r2SCAN predicts that K3Ta2BiO9 [P-3m1] has a me* of 0.45 m_e. PBEsol gives silver plumbite [C2/c] (-2.4% biaxial strain in the (010) plane) an εs of 13.2. rev-vdW-DF2 predicts that Rb2CdF2Cl2 [I4/mmm] has a computed Eg^dir of 3.881 eV. PBEsol predicts that Sr2ZnCd3Ge2Si2 [C2] has an enthalpy of formation of -0.30 eV per atom. CAM-B3LYP predicts that Rb5CuSb2 [R-3m] has a computed Eg^dir of 3.824 eV. PBEsol gives Cd4RhCu [I422] (remark: without LO-TO splitting) a highest optical phonon frequency at Γ of 222 cm^-1. PBEsol predicts that SrVP2O8 [C2/m] has an arithmetic mean of the Voigt and Reuss shear moduli of 49.15 GPa, an isotropic Young's modulus in the Voigt–Reuss–Hill (VRH) scheme of 120.0 GPa, a maximum site-projected spin moment of 0.833 μ_B, a Voigt-Reuss-Hill Poisson ratio ν_VRH of 0.221, a longitudinal sound speed in the polycrystalline material of 6.167 km s⁻¹ and a polycrystalline shear wave velocity of 3.690 km s⁻¹. r2SCAN gives Cd3Zn2Se2S2Te [Imm2] a mean atomic volume of 25.9 A^3/atom. AK13 predicts that ordered In0.6Ga0.4Sb [I-4m2] (remark: doubtful: the gap is so narrow that the bands may be inverted) has a me* of 0.02 m_e. r²SCAN+D3(BJ) predicts that γ-GaSe [R3m] has a computed VBM–CBM gap of 1.43 eV. As measured, it has a band gap of 2.01 eV (295 K, photoluminescence peak). PBEsol gives Ta2VB4 [Immm] a mean atomic volume of 9.7 A^3/atom. r2SCAN gives HfCoGe2 [P4/nmm] (+3% biaxial strain in the (110) plane) a softest optical mode frequency at q = 0 (negative if unstable) of 85.11 cm^-1. Stillinger-Weber (force field) gives HgZn5S3Se3 [P3m1] a mean atomic volume of 22.3 A^3/atom. r²SCAN+rVV10+SOC predicts that Hf3S4Se2 [Cm] has an enthalpy of formation of -1.76 eV per atom. r²SCAN+D3(BJ) gives Hf3ZrSe6Te2 [P2/m] an enthalpy of formation of -1.41 eV per atom. BEEF-vdW gives Ba2TiPdO6 [Fm-3m] (remark: without LO-TO splitting) a highest optical phonon frequency at Γ of 667 cm^-1. HSE06 predicts that SrPd2In [P63/mmc] (+1% uniaxial strain along [11-20]) has a mean atomic volume of 24.1 A^3/atom. PBEsol predicts that ScTaB4 [P6/mmm] (on the lattice of ScVB4) has an electronic DOS in a window of about ±0.2 eV centered on the Fermi energy of 0.140 states/eV per atom, a direction-averaged Drude plasma frequency of 4.522 eV, a ħω_p,ab of 4.886 eV, a direction-averaged ρλ of 18.57 10⁻¹⁶ Ω m², a (ρλ)_ab of 15.49 10⁻¹⁶ Ω m² and a ρλ figure of merit for c-axis transport of 30.76 10⁻¹⁶ Ω m². PBEsol predicts that MoPt2 [Immm] has a softest optical mode frequency at q = 0 (negative if unstable) of 111.0 cm^-1. PET-OMat-S+D3(BJ) (machine-learned potential) gives antifluorite dicalcium stannide (+2% uniaxial strain along [001]) an E(ε) − E(0) of 2.548 meV/atom and a σ_uniaxial (tensile > 0) of 1.179 GPa. LDA predicts that TiRhCo2 [I4/mmm] (at 4.5 GPa) has a mean atomic volume of 11.5 A^3/atom. r²SCAN+rVV10 predicts that MgMnC2O6 [R-3] (-1% biaxial strain in the (10-10) plane) has a maximum site-projected spin moment of 4.450 μ_B. r2SCAN gives PtSi2 [Fm-3m] an enthalpy of formation of -0.43 eV per atom. HSE06 gives RbCd2BO3BrCl [R3] an enthalpy of formation of -1.76 eV per atom.